Computed values

Calculations on cubic TiScPbBaO6 (F-43m) with revTPSS yield a net magnetic moment μ of 0.00 μB per atom.
Calculations on CuCd2ScTe4 (I-42m) (on the lattice of CuCd2GaTe4) with r2SCAN meta-GGA yield a B_0 of 56 GPa.
Calculations on orthorhombic PbRh2As (Pmc2_1) with MACE-MPA-0 (machine-learned potential) yield a B_0 of 100 GPa.
Calculations on Co2In3 (P-3m1) with rMS-RPBEl (remark: doubtful) yield a V/N of 17.9 A^3/atom.
Calculations on CoAl2 (Fm-3m) with DFT-LDA yield a lowest q = 0 optical phonon frequency ν_opt (minus sign if imaginary) of 287.1 cm^-1.
With HSE06 hybrid DFT, we obtain for monoclinic Al7Ni2Nb2Ta (Cm) a calculated E_gap of 0.00 eV.
With r²SCAN+rVV10, we obtain for hexagonal ZnMn6Ge (P-6m2) a V/N of 14.2 A^3/atom.
Calculations on Si2GeC3 (Cm) (-1.6% biaxial strain in the (100) plane) with HSE06 hybrid DFT yield a calculated smallest direct gap of 2.485 eV.
With HSE06 hybrid DFT, we obtain for Cr2AuSe4 (Fd-3m) (spins parallel) a calculated E_gap of 0.00 eV.
Calculations on tetragonal ordered MgSn0.5Si0.5As2 (I-4) (-1% (100) biaxial strain) with HSE06 hybrid DFT yield a calculated smallest direct gap of 1.953 eV, a median of the optical transition energies of 4.809 eV, a strain-induced change in total energy of 1.363 meV atom⁻¹ and an average of the two in-plane principal stresses (tension taken as positive) of -0.858 GPa.
Calculations on rhombohedral NbZr4C3N2 (R-3m) with SevenNet-0 (machine-learned potential) yield a lowest q = 0 optical phonon frequency ν_opt (minus sign if imaginary) of 84.13 cm^-1.
With mBEEF, we obtain for tetragonal Au3PdZr2 (P4mm) (remark: doubtful: it includes the strain energy of another functional's geometry) an enthalpy of formation of -0.83 eV atom⁻¹.
Calculations on tetragonal PtLaAs (I4_1md) with HSE06 hybrid DFT yield an enthalpy of formation of -1.51 eV atom⁻¹.
Calculations on rhombohedral NbSeSH (R3m) (-1.5% [11-20] uniaxial strain) with r²SCAN+D3(BJ) yield a calculated smallest direct gap of 2.293 eV.
With r2SCAN meta-GGA, we obtain for hexagonal Pb3Pd2 (P6_3/mmc) a lowest q = 0 optical phonon frequency ν_opt (minus sign if imaginary) of 32.53 cm^-1.
With r²SCAN-L, we obtain for trigonal Al3NiAg2 (P3m1) (remark: doubtful) a DOS within ~0.2 eV of E_F of 0.362 states/eV per atom.
With r²SCAN+D3(BJ), we obtain for trigonal ZrHf2Se4Te2 (P-3m1) a V/N of 27.1 A^3/atom.
Calculations on orthorhombic SnHgCu2Te4 (Aem2) with r2SCAN meta-GGA yield an enthalpy of formation of -0.18 eV atom⁻¹.
With r2SCAN meta-GGA, we obtain for Pd8SbP2 (C2/m) a DOS within ~0.4 eV of E_F of 0.366 states/eV per atom.
Calculations on trigonal NbTaMn (P3m1) (cell parameters taken from TiTaNb) with DFT (PBEsol) yield a second-order elastic constant C13 of 104.5 GPa, a second-order elastic constant C33 of 192.6 GPa, a second-order elastic constant C44 of 64.99 GPa, a ν_VRH of 0.336, a longitudinal acoustic velocity (polycrystalline average) of 4.179 km s⁻¹ and an isotropic aggregate V_S of 2.078 km s⁻¹.
With DFT (PBEsol), we obtain for tetragonal AgSbF4 (P4/mmm) an effective mass of electrons of 0.48 m0.
With optB88-vdW, we obtain for hcp Fe (P63/mmc) (+2% uniaxial strain along [1-100]) a calculated E_gap of 0.00 eV. As measured, unstrained Fe (Im-3m) has a band gap of 0 eV (a metal, no gap).
With DFT (PBEsol), we obtain for rhombohedral ScKSSe (R3m) (remark: without LO-TO splitting) a highest-frequency Γ mode without LO–TO splitting of 309 cm^-1.
With DFT (PBEsol), we obtain for W2Co2NiRh (C2) (+0.8% biaxial strain in the (001) plane) a DOS within ~0.2 eV of E_F of 1.063 states/eV per atom, a strain-induced change in total energy of 2.777 meV atom⁻¹ and an average of the two in-plane principal stresses (tension taken as positive) of 4.360 GPa.